First-principles data

- rhombohedral NbBPb2 (R3m): PET-OMat-S (machine-learned potential) (remark: doubtful: it relaxed to a cell whose proportions differ from the given one's by over 8%) single-crystal elastic constant C44 0.33 GPa, ν_H 0.291
- GaAs (P63/mmc): PBE volume per atom 20 A^3/atom; vs experiment: GaAs (F-43m): volume 22.59 Å³/atom (diffraction)
- Mg2AsBr (P3m1): LDA volume per atom 25 A^3/atom
- Sn4SSe6Te (Pm): PBE+D3(BJ) volume per atom 26 A^3/atom
- rhombohedral GeZnO2 (R-3m): PBE+rVV10L harmonic mean of the directional hole effective masses 0.630 m_e
- rhombohedral Cd2Zn3S3Se2 (R3m), (0001) in-plane biaxial strain of -0.8%: LDA harmonic mean of the directional hole effective masses 0.294 m_e, total energy per atom referenced to zero strain 1.285 meV atom⁻¹, mean in-plane normal stress in the tension-positive convention -1.018 GPa
- Ge2STe (Pm): PET-OMat-S (machine-learned potential) lowest ω_opt(Γ) (< 0 if imaginary) 65.70 1/cm
- GeSb2Te4, sheet, +1% uniaxial strain along a shortest lattice vector: HSE06 (remark: doubtful: the step to a band edge, which was taken from another method's bands, may not hold here) ionisation energy 4.7 eV
- tetragonal BaSrHfZrO6 (P42/mmc): PW91 calculated minimum direct band gap 3.480 eV
- hexagonal MoNbSe4 (P-6m2): PBE+D3(BJ) volume per atom 20 A^3/atom
- rhombohedral ordered Hf0.5Ti0.5C (R-3m), (0001) in-plane biaxial strain of -1.5%: vdW-DF-cx density of states N(E) averaged over approximately E_F ± 0.2 eV 0.148 states/eV per atom
- trigonal In2GaP3 (P3m1): PBEsol (remark: doubtful: it includes the strain energy of another functional's geometry) ΔE_f -0.2 eV per atom
- hexagonal close-packed Ir, (0001) in-plane biaxial strain of -2%: GFN1-xTB (tight binding) lowest ω_opt(Γ) (< 0 if imaginary) 64.54 1/cm
- rhombohedral RbBe2BO3F2 (R32), (0001) in-plane biaxial strain of -3.6%: PW91 calculated E_gap 6.0 eV; vs experiment: unstrained RbBe2BO3F2 (R32): optical gap 7.75 eV (UV absorption edge)
- hexagonal Rh (P63/mmc): vdW-DF-cx lowest ω_opt(Γ) (< 0 if imaginary) 92.10 1/cm
- trigonal PtS2 (P-3m1), uniaxial strain ε = -1.5% along [11-20]: MACE-MPA-0+D3(BJ) (machine-learned potential) (remark: doubtful: it relaxed to a cell whose proportions differ from the given one's by over 8%) total energy per atom referenced to zero strain 1.640 meV atom⁻¹, σ (uniaxial, tension positive) -1.888 GPa